DFT results

Q: What does HSE06 hybrid DFT give for CsScTe2 (R-3m)?
A: The computed smallest valence-to-conduction band gap at the same k-point is 2.199 eV.

Task: estimate the DFT (PBEsol) result for ordered In2.5Ga0.5S4 (I-4).
Answer: lowest ω_opt(Γ) (< 0 if imaginary) 17.57 cm⁻¹

Task: estimate the HSE06 hybrid DFT result for Sr2Zn3CdO6 (C2) (in the unit cell of Ba2Zn3CdO6).
Answer: lowest ω_opt(Γ) (< 0 if imaginary) -80.03 cm⁻¹

Q: What does MN15-L give for fluorite CaF2 (+3.38% shear deformation between [001] and [110])?
A: The computed bandgap energy is 6.73 eV.
As measured, unstrained CaF2 (Fm-3m) has an optical gap of 11.11 eV (single crystal, synchrotron normal-incidence reflectance).

Q: What does DFT (PBEsol) give for NiAs-type AlAs (P6_3/mmc) (+2% [0001] uniaxial strain, lateral dimensions fixed)?
A: The lowest ω_opt(Γ) (< 0 if imaginary) is 144.0 cm⁻¹.

Q: What does DFT (PBEsol) give for BaMgO2 (P4/nmm) (remark: doubtful: the cell is unstable against strain in DFT)?
A: The stiffness matrix element C11 is 98.81 GPa, the stiffness matrix element C12 is 175.0 GPa, the stiffness matrix element C13 is 42.75 GPa, the stiffness matrix element C33 is 173.6 GPa and the stiffness matrix element C44 is 39.74 GPa.

Task: estimate the DFT (PBEsol) result for InAl4N4As (R3m).
Answer: ΔEf -0.70 eV per atom

Task: estimate the DFT-LDA result for LaTiAlGe2 (I-4m2).
Answer: cell volume per atom 19.4 Å³ per atom